Simulation summary

formula; symmetry; method; remark; theoretical band gap [eV]; experimental value
Li5AuAs2; P63/mmc; HSE; -; 0.41; -
gallium hafnium oxide Ga2HfO5; Cmcm; HSE; -; 5.21; -
ilmenite-type zinc tin trioxide; R-3; r2SCANh; -; 3.21; optical gap = 3.7 eV (at an unstated temperature, by optical absorption)
LiNi5O5F; P4/mmm; r2SCAN+U; -; 3.39; -
Sr3GaP3; Cmce; HSE; -; 1.38; -
DyO(OH); P-421m; HSE; 4f levels left out; 6.73; -
LiLaB2O5; C2221; DD-r2SCANH with spin-orbit coupling; -; 8.60; -
Pa4VS5; R-3m; r²SCAN; -; 0.00; -
SnS (stannous sulfide); Cmc21; HSE; -; 1.40; SnS (Pnma): band gap = 1.07 eV
rubidium potassium gold phosphide Rb2KAu3P2; R-3m; GW (G₀W₀@r2SCAN); -; 2.08; -
lanthanum zirconium iodide LaZrI6; P2/m; HSE; -; 0.92; -
NaCl-type lithium bromide; -; HSE; -; 6.21; band gap = 7.6 eV (NaCl structure)
TlFeS2; I-4m2; r²SCAN; -; 0.76; -
strontium gold phosphide Sr2AuP; R-3m; HSE; -; 0.88; -
Na6O2Te; Fm-3m; GGA-PBE; -; 0.73; -
CsCd4S4Br; P3m1; HSE; -; 2.40; -